DFT results

Compound & Space group & Case & Theory & Remark & Theoretical energy band gap [eV] & experimental value \\
\hline
BaSeS & Cmcm & isolated sheet, 3 ML & rev-vdW-DF2 & - & 0.8 & - \\
VSn2 & P6222 & (0001)-oriented surface, 7.3 Å thick film & r²SCAN & - & 0.0 & - \\
AgLaCdF6 & P-6 & - & HSE06 & - & 4.4 & - \\
wolframite-type InVO4 & - & (001)-oriented surface, 7.4 Å thick film & HSE06 & - & 3.1 & - \\
SrVSbO6 & Cm & - & evGW0@r2SCAN & - & 4.5 & - \\
SrCa2Ga2 & I4/mmm & - & HSE06 & - & 0.0 & - \\
Ca3CdO2S2 & Pmm2 & - & r²SCAN & - & 2.0 & - \\
Ca2MnBr6 & C2/m & sheet, 2 layers & HSE12s & - & 5.3 & - \\
TaCo3 & P63/mmc & (0001)-oriented surface, 8.2 Å thick film & HSE06 & - & 0.0 & - \\
KNa2P & Pmmn & (100) surface, 9.8 Å film & HSE12 & - & 0.9 & - \\
SrMgAu & Pnma & (010)-oriented surface, 6.7 Å thick film & r²SCAN & - & 0.0 & - \\
Cs2Rb2AgAu3S2Se2 & P1 & - & AM05 & doubtful: the cells may differ in a second way, such as a distortion that only some of them made, so their differences needn't come from the stated change & 1.8 & - \\
orthorhombic RuB2 & - & (100)-oriented surface, 5.7 Å thick film & HSE06 & - & 0.0 & bulk RuB2 (Pmmn): band gap = 0 eV (a metal, no gap) \\
Mo4Rh2AlNi & P4/mmm & - & TM & - & 0.0 & - \\
MgLu2TiO6 & R-3 & (11-20) surface, 10.9 Å film & HSE06 & - & 5.0 & - \\
CaMgZnGe2 & F222 & - & HSE06 & - & 0.0 & - \\
Ba4N4ClF & C2 & - & optPBE-vdW & - & 0.0 & - \\
KCO2H & Cmcm & - & HSE06 & - & 6.2 & - \\
Ca3Bi2Sb & P63/mcm & - & HSE12 & - & 0.0 & - \\
Li2TeF6 & P-31m & (10-10)-oriented surface, 13.1 Å thick film & HSE06 & - & 5.5 & - \\
Ga2AlB2As5 & Cm & (010) surface, 7.4 Å film & HSE06 & - & 1.5 & - \\
Ga3BN2P2 & P3m1 & - & HSE06 & - & 0.0 & - \\
WTe2 & Pmn21 & - & HSE06 & - & 0.0 & WTe2 (1T' monolayer, Pmn21): band gap = 0.06 eV (monolayer, film, doped, ARPES) \\
tetragonal YSi2 & - & - & HISS & - & 0.0 & YSi2 (phase not stated): band gap = 0 eV (metallic, no gap) \\
Al3PAs2 & P63mc & (10-10)-oriented surface, 3.4 Å thick film & HSE06 & - & 3.3 & - \\
α-LiNbWO6 & - & (100)-oriented surface, 7.0 Å thick film & HSE06 & - & 4.3 & - \\
Cs2GeF2Cl4 & I4/mmm & (100)-oriented surface, 10.5 Å thick film & HSE06 & - & 4.6 & - \\
Cd2Hg3S3Se2 & Imm2 & (010) surface, 8.5 Å film & r2SCAN+D3(BJ)-ATM & - & 1.1 & - \\
Co4PdAl5 & P4/mmm & (101)-oriented surface, 8.3 Å thick film & HSE06 & - & 0.0 & - \\
Ti4RuPd & P4/mmm & (110)-oriented surface, 8.6 Å thick film & OFR2 & - & 0.0 & - \\
Co2WSi2 & Fmmm & - & HSE06 & - & 0.0 & - \\
AuCu4Ag2In2 & C2/m & - & HSE06 & - & 0.0 & - \\